Computed values

- α-PbO2-type calcium chloride: HSE06 hybrid DFT theoretical minimum vertical gap between the valence and conduction bands 7.04 eV, mass density 2.17 g/cc [experiment: CaCl2 (C35, Pnnm): density = 2.152 g/cm³; CaCl2 (Pnnm): band gap = 10.5 eV (single crystal, XPS and quantum yield)]
- tetragonal zirconia [P-42_1m, no. 113]: HSE06 hybrid DFT theoretical minimum vertical gap between the valence and conduction bands 4.89 eV [experiment: ZrO2 (monoclinic, P21/c): smallest direct gap = 5.3 eV (electron energy loss spectroscopy)]
- monoclinic PdSeS [P2_1/c, no. 14]: rev-vdW-DF2 theoretical minimum vertical gap between the valence and conduction bands 0.63 eV [experiment: PdSeS (alloy, Pbca): band gap = 0.65 eV]
- PbF2 [P-62c]: HSE06 hybrid DFT theoretical minimum vertical gap between the valence and conduction bands 5.23 eV [experiment: PbF2 (CaF2 type, Fm-3m): band gap = 5.0 eV (approximate)]
- cubic lithium gallium nitride [Ia-3, no. 206]: HSE06 hybrid DFT theoretical minimum vertical gap between the valence and conduction bands 3.78 eV, mass density 3.63 g/cc, energy above the convex hull of competing phases -144 meV per atom [experiment: optical gap = 4.15 eV (Li3AlN2 type, 298 K, optical absorbance and photoacoustic), density = 3.35 g/cm³ (powder)]
- orthorhombic Sr2BiVO6 [Cmc2_1, no. 36]: HSE06 hybrid DFT theoretical minimum vertical gap between the valence and conduction bands 4.19 eV
- HfSe3 [P21/m]: HSE06 hybrid DFT theoretical minimum vertical gap between the valence and conduction bands 1.30 eV
- orthorhombic GaSi2P [Pmn2_1, no. 31]: r2SCAN meta-GGA theoretical minimum vertical gap between the valence and conduction bands 1.19 eV
- trigonal Na4ZnPCl3 [P-3m1, no. 164]: HSE06 hybrid DFT theoretical minimum vertical gap between the valence and conduction bands 2.40 eV
- rhombohedral Ca3Sn4Te7 [R-3m, no. 166]: HSE06 hybrid DFT theoretical minimum vertical gap between the valence and conduction bands 1.10 eV
- monoclinic LaBiO4 [C2/c, no. 15]: HSE06 hybrid DFT theoretical minimum vertical gap between the valence and conduction bands 2.62 eV
- cubic SbIO6 [Pn-3, no. 201]: HSE06 hybrid DFT theoretical minimum vertical gap between the valence and conduction bands 2.83 eV
- rhombohedral Ba2PCl [R-3m, no. 166]: HSE06 hybrid DFT theoretical minimum vertical gap between the valence and conduction bands 1.83 eV
- tetragonal CsClF2 [P4/mmm, no. 123]: HSE06 hybrid DFT theoretical minimum vertical gap between the valence and conduction bands 4.96 eV
- RbIrSeS [P3m1]: HSE06 hybrid DFT theoretical minimum vertical gap between the valence and conduction bands 2.36 eV
- hexagonal aluminum fluoride [P6/mmm, no. 191]: HSE06 hybrid DFT theoretical minimum vertical gap between the valence and conduction bands 10.95 eV [experiment: AlF3 (R-3c): band gap = 11.0 eV (approximate value)]